DFT results

alpha-GaN | PW91 | volume 12 Å³/atom; vs experiment: volume = 11.52 Å³/atom (diffraction)
TlI, sheet | GGA-PBE | ionization energy 5.3 eV
Zn₅Ga intermetallic (P-6m2, no. 187) | PET-MAD-S 1.6 (machine-learned potential) | volume 15 Å³/atom
gallium aluminum nitride Ga₅AlN₆ (Cm, no. 8), biaxially strained by +2.4% in the (001) plane | HSE06@PBE | theoretical smallest direct gap 2.942 eV
NaLuSe2 (R-3m), on the lattice of NaLuS2 | HSE06@PBE | theoretical smallest direct gap 3.708 eV
lanthanum cobalt titanium oxide La₂CoTiO₆ (Fm-3m, no. 225) | GGA-PBE (remark: not the ground state) | volume 12 Å³/atom
niobium tungsten carbide NbWC (P3m1, no. 156), -1% strain applied along the [11-20] axis | GGA-PBEsol | density of states within about 0.2 eV of the Fermi level 0.360 states/eV per atom | mean Fermi velocity 6.365 10⁵ m/s | energy relative to the unstrained cell 1.839 meV/atom | uniaxial stress, positive in tension -4.334 GPa
Bi2SeTe2, sheet | DFT-LDA (remark: doubtful) | ionization energy 5.9 eV
H₂CdO₂ (P-3m1, no. 164), biaxially strained by -1% in the (0001) plane | r2SCAN+D3(BJ) | lattice constant a 3.477 Å | lattice constant c 4.607 Å | density 5.042 g/cm³ | mean distance to the nearest neighbour 1.235 Å | shortest distance from H to its first shell of neighbours 0.967 Å | longest distance from H to its first shell of neighbours 0.967 Å; vs experiment: unstrained H2CdO2 (brucite, P-3m1): a = 3.47 Å; unstrained H2CdO2 (hexagonal, P-3m1): density = 4.79 g/cm³
IrRhCo₂ intermetallic (P3m1, no. 156) | revTPSS (remark: doubtful: the average over energy may be far from the value at the Fermi level itself, and can even change the other way) | density of states within about 0.2 eV of the Fermi level 1.025 states/eV per atom
SiC (Amm2, no. 38), biaxially strained by +3% in the (001) plane | GGA-PBEsol | energy relative to the unstrained cell 21.92 meV/atom | mean in-plane stress, positive in tension 10.39 GPa
Sn3GeSe4 (Cm) | r²SCAN (remark: doubtful: it includes the strain energy of another functional's geometry) | energy of formation -0.2 eV/atom
lanthanum scandium aluminum oxide La₂ScAlO₆ (Fm-3m, no. 225) | r²SCAN | theoretical smallest direct gap 3.670 eV
tantalum oxide Ta₂O₅ (I4/mmm, no. 139) | r²SCAN | energy relative to the C2/c structure 176.6 meV/atom
AlSb (F-43m), -2.4% biaxial strain in the (001) plane | HSE06@PBE | theoretical smallest direct gap 2.086 eV; vs experiment: unstrained AlSb (zincblende, F-43m): smallest direct gap = 2.22 eV (298 K, electroreflectance)
trigonal K₂GeF₆, [0001] axis strained by +1.5%, remaining dimensions unchanged | DFT-LDA | mean electron mass 0.66 m_e
hafnium molybdenum nitride HfMoN₂ (C2/m, no. 12) | PW91 | density of states within about 0.4 eV of the Fermi level 0.338 states/eV per atom
ScCu2GaO4 (P2/m) | GGA-PBE | density 5.159 g/cm³ | mean distance to the nearest neighbour 1.909 Å | lattice constant a 5.445 Å | lattice constant b 3.142 Å | lattice constant c 6.031 Å | β of the conventional cell 107.5 °
HfGeO4 (I41/a), +4.5% shear strain between [100] and [001] | r²SCAN (remark: doubtful) | mean electron mass 0.78 m_e
InGa₃Se₂S₂ (P3m1, no. 156), +3% strain applied along the [1-100] axis | r2SCAN+D4 | energy relative to the unstrained cell 5.958 meV/atom | uniaxial stress, positive in tension 2.591 GPa
tungsten titanium silicide WTi₃Si₄ (Pmm2, no. 25), -1% strain applied along the [001] axis | r²SCAN | lattice constant a 3.025 Å | lattice constant b 8.125 Å | lattice constant c 4.787 Å | density 6.207 g/cm³ | mean distance to the nearest neighbour 2.616 Å | shortest distance from Si to its first shell of neighbours 2.593 Å
gallium aluminum oxide Ga₃AlO₆ (R3, no. 146), biaxially strained by +4.5% in the (0001) plane | GGA-PBE | lattice constant a 5.226 Å | lattice constant c 13.14 Å | density 5.323 g/cm³ | mean distance to the nearest neighbour 1.981 Å | shortest distance from Al to its first shell of neighbours 1.952 Å | longest distance from Al to its first shell of neighbours 2.023 Å
ZrGeSi2O8 (P2/m) | rigid-ion Morse (force field) | volume 10 Å³/atom
barium strontium titanium oxide Ba₂SrTi₃O₉ (Pm, no. 6), biaxially strained by +1.2% in the (001) plane | GGA-PBEsol | volume 13 Å³/atom
Li3Sn2Bi2 (C2/m) | GGA-PBEsol | mean distance from the Sn site to its 5 nearest neighbours 2.926 Å
chromium iodide CrI₂ (P2₁, no. 4), biaxially strained by +4.5% in the (010) plane, cell otherwise fixed | HSE | theoretical band gap 2.4 eV
Ti₂Ru₃Al₃ intermetallic (P-4m2, no. 115), biaxially strained by -1.6% in the (100) plane | PET-OMat-S (machine-learned potential) | energy relative to the unstrained cell 2.807 meV/atom | mean in-plane stress, positive in tension -2.141 GPa
scandium gallium aluminum nitride ScGaAlN₃ (Imm2, no. 44) | PET-MAD-S 1.6 (machine-learned potential) | shear modulus (Hill average) 145.8 GPa | Young's modulus (Hill average) 361.4 GPa | Poisson's ratio (Hill average) 0.239 | longitudinal speed of sound in a polycrystal 8.999 km/s | transverse speed of sound in a polycrystal 5.269 km/s | elastic Debye temperature 816.2 K
indium aluminum antimonide InAlSb₂ (Cm, no. 8) | GGA-PBEsol | shortest distance from Al to its first shell of neighbours 2.647 Å | longest distance from Al to its first shell of neighbours 2.696 Å
MoNiP2 (P-3m1), +0.8% biaxial strain in the (0001) plane | GGA-PBEsol | lattice constant a 3.336 Å | lattice constant c 5.497 Å | density 6.788 g/cm³ | mean distance to the nearest neighbour 2.319 Å | shortest distance from Ni to its first shell of neighbours 2.267 Å | longest distance from Ni to its first shell of neighbours 2.267 Å
In₄Sb₃P (P-43m, no. 215) | GGA-PBE | energy of formation -0.1 eV/atom
ZrSnGeSi₃N₈ (R3m, no. 160), -1.2% strain applied along the [0001] axis | GGA-PBEsol | mean electron mass 0.26 m_e